First-principles data

PBE+D3(BJ) predicts that trigonal MoReS4 in P-3m1, no. 164 has a volume of 17.0 Å³/atom.
DFT-LDA predicts that cassiterite (SnO2) has a Voigt–Reuss–Hill shear modulus of 92.52 GPa and a Hill-averaged Young's modulus of 241.6 GPa. Experiment gives it a shear modulus of 101 GPa (single crystal, Voigt-Reuss-Hill average of ultrasonic elastic constants) and a Young's modulus of 263 GPa (298 K).
PBE+D3(BJ) gives tetragonal SnMgO2 in P4mm, no. 99 (at p = 4 GPa) a computed smallest direct gap of 1.635 eV.
DFT (PBEsol) gives trigonal GeSi3O8 in P312, no. 149 a formation energy of -2.57 eV atom⁻¹.
DFT (PBE) predicts that orthorhombic Zn5S2SeTe2 in C222, no. 21 has an orientationally averaged effective hole mass (harmonic average) of 0.251 mₑ and a ΔE vs. Imm2 order of -0.481 meV per atom.
PET-OMAD-S+D3(BJ) (machine-learned potential) gives monoclinic Al4N3F3 in C2, no. 5 ((001) biaxial strain, ε = -1%) a volume of 9.4 Å³/atom.
DFT-LDA gives L12 Fe3Pt in Pm-3m a mean density of states in a window of roughly ±0.2 eV centred on EF of 1.385 states/eV per atom, a Fermi velocity averaged over the Fermi surface of 2.896 10⁵ m/s, a spin polarization near EF of -11.59 % and a largest local spin magnetic moment μ_spin of 2.391 μB. When it is measured, the ordered moment is 2.7 μB (Cu3Au type, for Fe, 4.2 K, atomically ordered).
DFT (PBEsol) predicts that tetragonal Ti2CN in P4/mmm, no. 123 (+1.6% [100] uniaxial strain, lateral dimensions fixed) (remark: without LO-TO splitting) has a highest-frequency Γ mode without LO–TO splitting of 611 cm⁻¹.
DFT (PBE) gives cubic WMoO6 in Fm-3m, no. 225 (remark: doubtful: the gap is so narrow that the bands may be inverted) an orientationally averaged effective hole mass (harmonic average) of 1.725 mₑ.
r2SCAN meta-GGA gives Hf3TaTi2N6 in C2/m a volume of 10.8 Å³/atom.
PBE0@PBE predicts that trigonal In3AlGa2N6 in P31m, no. 157 (uniaxial strain ∥ [0001]: +3%) has a computed electronic band gap of 2.01 eV.
MACE-MPA-0 (machine-learned potential) gives rhombohedral Zn2SSe in R3m, no. 160 (at p = 3 GPa) a volume of 21.0 Å³/atom.
DFT (PBE) predicts that InN (remark: without LO-TO splitting) has a highest-frequency Γ mode without LO–TO splitting of 538 cm⁻¹. Experiment gives InN (F-43m) a highest zone-centre phonon of 457 cm⁻¹ (film, Raman scattering).
optB88-vdW predicts that 1T-PtS2 in P-3m1, no. 164 has a formation energy of -0.58 eV atom⁻¹. In the lab, PtS2 (P-3m1) shows a formation enthalpy of -108.8 kJ/mol.
DFT (PBE) predicts that AlN in F-43m (+0.75% uniaxial strain along [111]) has a strain energy per atom of 0.749 meV per atom and a σ (uniaxial, tension positive) of 3.078 GPa.
PET-MAD-S 1.6 (machine-learned potential) predicts that tetragonal PbSnF2Cl2 in P4mm, no. 99 has a volume of 20.0 Å³/atom.